First-principles data

| compound | symmetry | system | functional | remark | result | expt. |
|---|---|---|---|---|---|---|
| CaZrGa | P4/nmm | - | HSE06 | - | theoretical energy gap 0.00 eV | - |
| cinnabar-type HgSe | #154 | - | LDA | without LO-TO splitting | highest-frequency Γ mode without LO–TO splitting 210 cm^-1 | HgSe (F-43m): highest zone-centre phonon = 132 cm⁻¹ (far-infrared reflectivity) |
| orthorhombic TiNbO₄ | #65 | - | HSE06 | doubtful: the run may have ended in a false, metastable or unconverged electronic or spin state | near-Fermi-level density of states (DOS, window half-width ≈ 0.2 eV) 0.315 states/eV per atom | - |
| tetragonal Tl₂MnSnSe₄ | #121 | - | r2SCAN | - | electron effective mass 0.40 m0 | - |
| hexagonal Hf₄InC₂Se | #187 | - | PBEsol | - | B_0 153 GPa | - |
| tetragonal AgPd₂Sn | #99 | - | WC | doubtful | ⟨v_F⟩ 5.551 10⁵ m/s | - |
| tetragonal GaB₂N₂P | #119 | biaxially strained by -1.2% in the (001) plane | PBEsol | doubtful | κ_ph ∥ c at 300 K 42.44 W m⁻¹ K⁻¹ | - |
| monoclinic YNbO₄ | #13 | - | PBEsol | - | static dielectric constant 17.3 | - |
| hexagonal HfSTe | #187 | - | rVV10 | - | crystal density 7.096 g cm⁻³; average nearest-neighbor distance 2.767 angstrom; a 3.703 angstrom; unit-cell edge length c 13.33 angstrom; avg. NN distance at the Hf site (6 neighbors) 2.767 angstrom | - |
| trigonal Sn₂PtS₃Se₃ | #156 | [0001] axis strained uniaxially by -1.2% | r2SCAN+D3(BJ) | without LO-TO splitting | highest-frequency Γ mode without LO–TO splitting 337 cm^-1 | - |
| trigonal BaCu₂Se₂ | #164 | - | HISS+SOC | - | theoretical energy gap 2.05 eV | BaCu2Se2 (Pnma): band gap = 1.63 eV (diffuse reflectance) |
| hexagonal V₆Ge₂P | #189 | - | HSE06 | - | theoretical energy gap 0.00 eV | - |
| trigonal GaAl₂P₃ | #156 | external pressure of 8 GPa | DD-PBE0 | - | theoretical direct band gap 3.217 eV | - |
| Cd5Sn3Se8 | R-3m | +3% biaxial strain in the (0001) plane, other dimensions held | r2SCAN | without LO-TO splitting | highest-frequency Γ mode without LO–TO splitting 143 cm^-1 | - |
| Pb6ZnS2Se5 | R3m | - | PBE0 | - | theoretical energy gap 2.00 eV | - |
| tetragonal La₂NbAsO₈ | #119 | - | HSE06 | - | maximum zone-centre phonon frequency ω_max of the modelled cell 900.6 cm^-1; energy of mixing ΔE_mix (reference states: LaNbO₄ and LaAsO₄, both in space group I41/amd) 0.433 meV/atom | - |